Calculated properties

DFT-HSE06 run on CuAu-type As2GaIn finished: calculated lowest direct band-gap energy E_dir = 0.470 eV [experiment: Ga0.5In0.5As (alloy, F-43m): band gap 0.72 eV (polycrystal, 300 K, direct, n = 5e16 to 2.5e18 cm-3, photoconductivity)]
GW (G₀W₀@PBE) run on rutile-type F2Mg, +0.8% uniaxial strain along [110] finished: calculated lowest direct band-gap energy E_dir = 11.09 eV [experiment: unstrained F2Mg (P42/mnm): band gap 12.2 eV]
HSE06@PBE run on Ge2SeSn2Te3 in Cm, no. 8, -1% uniaxial strain along [001] finished: calculated lowest direct band-gap energy E_dir = 0.712 eV
TASK run on α-PbO2-type SnO2 in Pbcn finished: calculated lowest direct band-gap energy E_dir = 2.495 eV [experiment: SnO2 (Pbcn): band gap 3.74 eV (film, optical transmission)]
r2SCAN+rVV10 run on MoS4W in P-3m1, no. 164 finished: calculated lowest direct band-gap energy E_dir = 1.652 eV [experiment: Mo0.5W0.5S2 (alloy, 2H, P63/mmc): smallest direct gap 1.94 eV (80 K, reflectance spectroscopy)]
DFT (LDA) run on tetragonal KNbO3, +2.4% uniaxial strain along [100] finished: calculated lowest direct band-gap energy E_dir = 2.269 eV
DFT-PBEsol run on Ag2CO3 in P-1, no. 2, on the lattice of Na2CO3 finished: calculated lowest direct band-gap energy E_dir = 1.022 eV
PBE0 run on wurtzite AlAs, +3% biaxial strain in the (0001) plane finished: calculated lowest direct band-gap energy E_dir = 2.544 eV [experiment: unstrained AlAs (zincblende, F-43m): smallest direct gap 3.02 eV (300 K, earlier measurement quoted from literature)]
HSEsol run on In6N8SiZn in P3m1, no. 156 finished: calculated lowest direct band-gap energy E_dir = 0.810 eV
GW (G₀W₀@PBE) run on InAl2As3 in P3m1, +0.8% uniaxial strain along [0001] finished: calculated lowest direct band-gap energy E_dir = 1.264 eV
DFT-PBEsol run on NaMnAs in P4/nmm, +2.25% shear strain between [110] and [001] finished: calculated lowest direct band-gap energy E_dir = 0.613 eV
DFT-PBE run on Sr2PtTeO6 in I4/m, at 4 GPa (remark: doubtful: the gap is so narrow that the bands may be crossed or inverted) finished: calculated lowest direct band-gap energy E_dir = 0.103 eV